First-principles data

Task: estimate the PET-OMAD-S (machine-learned potential) result for ordered Cd<sub>0.2</sub>Mg<sub>0.8</sub>S<sub>0.2</sub>Se<sub>0.8</sub> (No. 119).
Answer: volume 25.8 Å³/atom

Q: What does r²SCAN+D3(BJ)-ATM give for Ag<sub>3</sub>TaSSe<sub>3</sub> (No. 160)?
A: The volume is 28.8 Å³/atom.

Task: estimate the SCAN+rVV10 result for Ta<sub>2</sub>Se (No. 129) (+2% (001) biaxial strain).
Answer: volume 19.3 Å³/atom
In experiments on unstrained Ta2Se (P4/nmm), the volume is 18.67 Å³/atom (diffraction).

Q: What does DFT (r2SCAN) give for ZnSnSbP (No. 9)?
A: The volume is 26.7 Å³/atom.

Q: What does PET-OMat-S (machine-learned potential) give for B2 RhAl (Pm-3m) (+1% biaxial strain in the (111) plane)?
A: The volume is 13.7 Å³/atom.

Task: estimate the rVV10 result for B19 WIr (Pmma).
Answer: volume 15.6 Å³/atom
In the lab, it shows a volume of 14.78 Å³/atom (diffraction).

Task: estimate the AM05 result for Sc2S3 (R-3).
Answer: volume 21.3 Å³/atom

Task: estimate the DFT-LDA result for Ni<sub>4</sub>LiSb (No. 12).
Answer: volume 11.6 Å³/atom

Q: What does DFT (PBEsol) give for TiNbCu4Al2 (Pmm2)?
A: The volume is 13.7 Å³/atom.

Task: estimate the HSEsol result for HfZr3C4 (I4/mmm).
Answer: volume 12.6 Å³/atom

Q: What does PET-OMat-S (machine-learned potential) give for Ba<sub>2</sub>CuSeO<sub>6</sub> (No. 225)?
A: The volume is 13.3 Å³/atom.

Task: estimate the MACE-MPA-0 (machine-learned potential) result for ordered GeS<sub>0.5</sub>Se<sub>0.5</sub>Te (No. 44) (remark: doubtful: it relaxed to a cell whose proportions differ from the given one's by over 8%).
Answer: volume 25.5 Å³/atom

Q: What does hybrid DFT (HSE06) give for InGaAsSb (P4mm)?
A: The volume is 26.0 Å³/atom.

Task: estimate the SevenNet-l3i5 (machine-learned potential) result for cubic perovskite strontium ferrate(IV) (No. 221).
Answer: volume 12.0 Å³/atom

Q: What does PET-OMat-S (machine-learned potential) give for Al<sub>6</sub>P<sub>5</sub>Sb (No. 156)?
A: The volume is 22.2 Å³/atom.

Task: estimate the DFT (r2SCAN) result for Mg2LiGaS4 (I-42m).
Answer: volume 21.5 Å³/atom